DD-PBE0 gives fergusonite LaNbO4 in C2/c a calculated widest gap near the Fermi level of 6.250 eV and a calculated gap between filled and empty levels of 6.250 eV. Measurements on it find an optical gap of 4.35 eV (from a fit that allows for excitons, at an unstated temperature, by diffuse reflectance, on a powder).

PBE0 predicts that BaMnGa$_{3}$ in P4/mmm (remark: doubtful) has a calculated widest gap near the Fermi level of 0.274 eV and a calculated gap between filled and empty levels of 0.274 eV.

HSE06+D3(BJ) predicts that germanium replacing silicon in CdI2-type SiS$_{2}$ (substituted fraction x = 1/9) has a calculated widest gap near the Fermi level of 2.018 eV and a calculated gap between filled and empty levels of 2.018 eV.

HSE06 predicts that WMo$_{3}$S$_{4}$Te$_{4}$ in Pmm2 has a calculated widest gap near the Fermi level of 1.143 eV and a calculated gap between filled and empty levels of 1.143 eV.

HSE06+D3 gives selenium replacing oxygen (site 3 of 3) in Te$_{2}$O$_{3}$F$_{2}$ in P$\bar{1}$ (substituted fraction x = 1/12) a calculated widest gap near the Fermi level of 3.778 eV and a calculated gap between filled and empty levels of 3.778 eV.

HSE06 predicts that As substituting for S (next to 3 Sn) in HfSn3S6Se2 in C2/m (1 in 12) has a calculated widest gap near the Fermi level of 0.448 eV, a calculated gap between filled and empty levels of 0.448 eV, a net spin moment of the cell of 1 μB and a largest spin moment on one atom of 0.400 μB.

HSE06 predicts that fluorine replacing sulfur in K$_{2}$MoO$_{3}$S in P$\bar{1}$ (substituted fraction x = 1/4) has a calculated widest gap near the Fermi level of 2.302 eV, a calculated gap between filled and empty levels of 1.986 eV, a net spin moment of the cell of 1 μB and a largest spin moment on one atom of 0.396 μB.

DSH gives selenium replacing chlorine (site 1 of 2) in CsK$_{2}$InCl$_{6}$ in R3 (substituted fraction x = 1/18) (remark: doubtful) a calculated widest gap near the Fermi level of 4.265 eV.